Computed values

DFT (PBE) gives B2 CoAl (space group Pm-3m) (+1.6% biaxial strain in the (001) plane) a volume of 12 Å³/atom. DFT-LDA predicts that zinc-blende germanium carbide has a bulk modulus of 195 GPa. DFT (PBEsol) predicts that Ni₂B (dinickel boride) (space group I4/mcm) has a resistivity times mean free path, ρλ (along c) of 5.903 10⁻¹⁶ Ω m². PET-MAD-S 1.6 (machine-learned potential) gives MoPd3 (space group I4/mmm) a lowest optical phonon at the zone centre (negative if imaginary) of 129.9 cm⁻¹. GLLB-SC predicts that zinc-blende indium phosphide (space group F4̄3m) (under 6 GPa pressure) has a mean electron effective mass of 0.11 m_e. Experiment gives InP (F-43m) at ambient pressure an electron mass of 0.079 m_e (band edge). DFT-LDA gives Pt₃Lu (space group Pm3̄m) (in the unit cell of ScPt₃) a density of states within about 0.2 eV of the Fermi level of 0.613 states/eV per atom and a mean Fermi velocity of 4.292 10⁵ m/s. DFT (PBEsol) gives Sn₂Ag₂Sr (space group I4/mmm) a density of states within about 0.2 eV of the Fermi level of 0.326 states/eV per atom. DFT (PBE) gives CaF₂ (calcium fluoride) (space group Fm3̄m) ((001)-plane biaxial strain: -1.5%, cell clamped out of plane) a mean electron effective mass of 0.56 m_e. PET-OMat-S (machine-learned potential) predicts that ordered Nb₀.₇₅Ta₀.₂₅N (space group P6̄m2) has a lowest optical phonon at the zone centre (negative if imaginary) of 107.3 cm⁻¹. PET-OMAD-S (machine-learned potential) predicts that cubic triniobium tin (ε_biax = +0.5% in the (001) plane) has an energy relative to the unstrained cell of 0.721 meV/atom and a mean in-plane stress, positive in tension of 1.260 GPa. revPBE gives YRbS₂ (space group R3̄m) ((0001)-plane biaxial strain: -3%, cell clamped out of plane) a calculated smallest direct gap of 2.784 eV. DFT (PBEsol) predicts that YPb3 (space group Pm-3m) (on the lattice of YIn3) has a calculated band gap of 0.0 eV. Experiment gives unstrained YPb3 (L1_2, Pm-3m) a band gap of 0 eV (a metal, no gap). r2SCAN meta-GGA predicts that MoTaCO (space group P3m1) (in the unit cell of TaMoCN) has a density of states within about 0.2 eV of the Fermi level of 0.509 states/eV per atom and a mean Fermi velocity of 4.051 10⁵ m/s. DFT (PBE) predicts that wurtzite beryllium oxide has a calculated smallest direct gap of 7.655 eV. In experiments on BeO (P63mc), the band gap is 10.6 eV (wurtzite). CHGNet 0.3.0 (machine-learned potential) predicts that β-silver iodide (space group P6₃mc) has a volume of 37 Å³/atom. In experiments on it, the volume is 34.03 Å³/atom (diffraction). DFT (PBE) gives GaCuTi₂ (space group P4/mmm) a formation energy of -0.3 eV/atom. PET-MAD-S 1.6 (machine-learned potential) predicts that Nb₃ZrC₄ (space group Pmmm) has a bulk modulus of 270 GPa. PET-OMAD-S (machine-learned potential) predicts that PtCu₂Ti (space group Fm3̄m) (remark: doubtful: the cell is unstable against strain in DFT) has an elastic constant C11 of 168.6 GPa, an elastic constant C12 of 193.0 GPa and an elastic constant C44 of 114.8 GPa. DFT (PBEsol) predicts that BN (space group F-43m) has a shear modulus (Hill average) of 388.2 GPa, a Young's modulus (Hill average) of 872.0 GPa, an elastic constant C11 of 792.2 GPa, an elastic constant C12 of 182.3 GPa and an elastic constant C44 of 456.2 GPa. Experimentally, it has a shear modulus of 409 GPa (cubic, isotropic average), a Young's modulus of 900 GPa (cubic, polycrystal, sintered), a C11 of 820 GPa, a C12 of 190 GPa and a C44 of 480 GPa (cubic). DFT (PBEsol) gives MoTiC (space group P3m1) a density of states within about 0.2 eV of the Fermi level of 0.637 states/eV per atom, a mean Fermi velocity of 2.080 10⁵ m/s, a Drude plasma energy (mean over directions) of 2.321 eV, a Drude plasma energy (in the basal plane) of 2.303 eV, a Drude plasma energy (along c) of 2.356 eV and a resistivity times mean free path, ρλ (mean over directions) of 18.61 10⁻¹⁶ Ω m². r2SCAN+D3(BJ) gives Janus SnSSe (space group P3m1) a volume of 25 Å³/atom. PET-OMat-S (machine-learned potential) gives Al₂CuRh (space group Fm3̄m) a volume of 13 Å³/atom. DFT (PBEsol) gives Au₂Y (space group I4/mmm) a density of states within about 0.2 eV of the Fermi level of 0.361 states/eV per atom, a mean Fermi velocity of 6.461 10⁵ m/s, a shear modulus (Hill average) of 42.76 GPa, a Young's modulus (Hill average) of 114.2 GPa, an elastic constant C11 of 141.4 GPa and an elastic constant C12 of 99.83 GPa. Stillinger-Weber (force field) predicts that hexagonal zinc selenide has a volume of 23 Å³/atom. Measurements on it find a volume of 22.39 Å³/atom (diffraction). DFT (PBEsol) predicts that CuAu-ordered In₀.₅Ga₀.₅Sb has a volume of 32 Å³/atom. GFN1-xTB (tight binding) predicts that B₄P₃N (space group P4̄3m) has a Vickers hardness (empirical estimate) of 24.13 GPa, a longitudinal speed of sound in a polycrystal of 11.64 km/s, a transverse speed of sound in a polycrystal of 7.281 km/s and an elastic Debye temperature of 1096 K. DFT (PBEsol) predicts that ordered Ga₀.₂₅Sc₀.₂₅Al₀.₅N (space group R3̄m) has an elastic Debye temperature of 908.2 K. DFT (PBEsol) predicts that rock-salt silver chloride (space group Fm3̄m) has a bulk modulus of 57 GPa. Measurements on it find a bulk modulus of 44 GPa (adiabatic). DFT-LDA predicts that wurtzite zinc sulphide (+0.8% [0001] uniaxial strain) has a calculated band gap of 2.4 eV. In the lab, unstrained ZnS (2H, P63mc) shows a band gap of 3.91 eV (2 K, gap at Gamma). DFT-LDA gives LiI (lithium iodide) (space group Fm3̄m) a bulk modulus of 26 GPa. Experiment gives it a bulk modulus of 16.8 GPa (isothermal, static compression). PBE+D4 gives hexagonal indium nitride (ε_biax = +3% in the (0001) plane) a volume of 16 Å³/atom. As measured, unstrained InN (P63mc) has a volume of 15.39 Å³/atom (diffraction). r2SCAN meta-GGA gives shandite-type Ni3Sn2S2 (space group R-3m) (at 5 GPa) a density of states within about 0.2 eV of the Fermi level of 0.414 states/eV per atom.